{"compound": "trigonal Fe2Co3Ge", "space_group": "P-3m1", "method": "MS1", "density of states within about 0.4 eV of the Fermi level [states/eV per atom]": 0.436, "spin polarisation near the Fermi level [%]": -26.78, "largest spin moment on one atom [μB]": 3.054}
{"compound": "monoclinic NiAl2", "space_group": "C2/m", "system": "+0.75% isotropic strain within the (100) plane", "method": "EAM (force field)", "volume [Å³ per atom]": 13.5}
{"compound": "InGa4P2N2Sb", "space_group": "Cm", "system": "at 7.5 GPa", "method": "r2SCAN meta-GGA", "longest distance from Sb to its first shell of neighbours [Å]": 2.554, "change in volume [%]": -6.649}
{"compound": "orthorhombic Sn3Ge4Si3", "space_group": "Imm2", "method": "DFT (PBEsol)", "volume [Å³ per atom]": 25.2}
{"compound": "Fe3N2", "space_group": "R-3c", "method": "SevenNet-0 (machine-learned potential)", "volume [Å³ per atom]": 8.8}
{"compound": "trigonal Cs2La2TeSe3", "space_group": "P3m1", "method": "HSE06 hybrid DFT", "computed smallest direct gap [eV]": 2.851, "hole mass (harmonic mean over directions) [m_e]": 0.685}
{"compound": "orthorhombic Mo2InGaO8", "space_group": "Imm2", "system": "P = 2.5 GPa", "method": "r2SCAN meta-GGA", "lattice constant a [Å]": 6.542, "lattice constant b [Å]": 6.599, "lattice constant c [Å]": 6.239, "density [g/cm³]": 6.220, "mean distance to the nearest neighbour [Å]": 1.955, "shortest distance from Mo to its first shell of neighbours [Å]": 1.877}
{"compound": "cubic perovskite potassium manganese chloride", "method": "r²SCAN+rVV10", "magnetic moment [μB per atom]": 0.00}
{"compound": "tetragonal Co2AgCu", "space_group": "P4mm", "method": "DFT (PBEsol)", "density of states within about 0.4 eV of the Fermi level [states/eV per atom]": 0.830, "spin polarisation near the Fermi level [%]": -54.83, "largest spin moment on one atom [μB]": 1.633}
{"compound": "chalcopyrite CuBSe2", "system": "+1% isotropic strain within the (100) plane", "method": "r²SCANh", "computed smallest direct gap [eV]": 2.386, "median energy of the optical transitions [eV]": 5.732}
{"compound": "monoclinic HfTa2CrC4", "space_group": "C2/m", "method": "SOGGA", "computed band gap [eV]": 0.00}
{"compound": "trigonal Cd2Al3", "space_group": "P-3m1", "method": "WC", "remark": "doubtful: it includes the strain energy of another functional's geometry", "formation energy [eV per atom]": 0.27}
{"compound": "rhombohedral NiCr2SnO6", "space_group": "R3", "system": "-1.5% isotropic strain within the (11-20) plane", "method": "DFT (PBEsol)", "largest spin moment on one atom [μB]": 2.782, "energy relative to the unstrained cell [meV/atom]": 4.884, "mean in-plane stress, positive in tension [GPa]": -4.873}
{"compound": "orthorhombic K2LiAgBr2Cl2", "space_group": "Pmm2", "method": "PET-OMat-S (machine-learned potential)", "volume [Å³ per atom]": 29.3}
{"compound": "rhombohedral LiOsAs2O6", "space_group": "R3", "method": "SevenNet-0 (machine-learned potential)", "elastic constant C11 [GPa]": 77.97, "elastic constant C12 [GPa]": 39.67, "elastic constant C13 [GPa]": 9.68, "elastic constant C33 [GPa]": 56.90, "elastic constant C44 [GPa]": -2.78}
{"compound": "zinc silicate phase II", "system": "uniaxially strained by -2% along [001]", "method": "DFT (PBEsol)", "remark": "doubtful", "hole mass (harmonic mean over directions) [m_e]": 2.684}
{"compound": "La2MnO4", "space_group": "I4/mmm", "method": "r2SCAN meta-GGA", "density [g/cm³]": 6.714, "mean distance to the nearest neighbour [Å]": 2.144, "lattice constant a [Å]": 3.911, "lattice constant c [Å]": 12.83, "mean distance from the Mn site to its 4 nearest neighbours [Å]": 1.956}
{"compound": "Kr", "space_group": "P63/mmc", "method": "rVV10", "computed band gap [eV]": 6.76, "experiment": "Kr (solid, Fm-3m): band gap 11.7 eV (20 K, optical absorption)"}
{"compound": "C8H5NiS5", "space_group": "P21", "system": "at 6 GPa", "method": "MACE-MPA-0+D3(BJ) (machine-learned potential)", "remark": "doubtful: it relaxed to a cell whose proportions differ from the given one's by over 8%", "volume [Å³ per atom]": 11.2, "experiment": "C8H5NiS5 (P21) at ambient pressure: volume 14.36 Å³/atom (293 K, diffraction)"}
{"compound": "rhombohedral HfSn2Se6", "space_group": "R-3", "system": "+2% isotropic strain within the (0001) plane", "method": "HSE06+D3", "strain normal to the (0001) plane [%]": -1.399}
{"compound": "LiBi4Nb3O14", "space_group": "C2/c", "method": "MACE-MPA-0 (machine-learned potential)", "formation energy [eV per atom]": -2.16}
{"compound": "hexagonal TaNi3", "space_group": "P63/mmc", "method": "SevenNet-0 (machine-learned potential)", "formation energy [eV per atom]": -0.39}
{"compound": "tetragonal Ti5Se4", "space_group": "I4/m", "method": "HSE12", "computed band gap [eV]": 0.00}
{"compound": "orthorhombic PbZn3Se2Te2", "space_group": "Pmm2", "method": "PET-OMat-S+D3(BJ) (machine-learned potential)", "lowest optical phonon at the zone centre (negative if imaginary) [cm⁻¹]": 14.63}
{"compound": "full-Heusler ZrCo2Ga", "space_group": "Fm-3m", "method": "r2SCAN meta-GGA", "elastic Debye temperature [K]": 428.6}
{"compound": "tetragonal Pb4CdSeTe4", "space_group": "I4/mmm", "method": "WC", "volume [Å³ per atom]": 31.7}
{"compound": "orthorhombic BaAg2SiSe2Te2", "space_group": "Fmm2", "system": "uniaxially strained by +2% along [001]", "method": "r2SCAN meta-GGA", "volume [Å³ per atom]": 29.5}
{"compound": "rhombohedral SnGe12Si", "space_group": "R3m", "system": "P = 4 GPa", "method": "PET-OMAD-S (machine-learned potential)", "volume [Å³ per atom]": 22.1}
{"compound": "NpCuSbO", "space_group": "P4/nmm", "method": "PBEsol+SOC", "density of states within about 0.2 eV of the Fermi level [states/eV per atom]": 1.459, "largest spin moment on one atom [μB]": 3.007, "largest orbital moment on one atom, in size [μB]": 2.294}
{"compound": "tetragonal Ta4Mn3", "space_group": "I4/mmm", "method": "DFT (PBEsol)", "density of states within about 0.2 eV of the Fermi level [states/eV per atom]": 0.279}
{"compound": "rhombohedral Ru3Al4", "space_group": "R-3m", "method": "r2SCAN meta-GGA", "computed band gap [eV]": 0.00}
{"compound": "B19 MoRh", "space_group": "Pmma", "system": "+1% biaxial strain in the (100) plane", "method": "DFT (PBEsol)", "volume [Å³ per atom]": 14.5}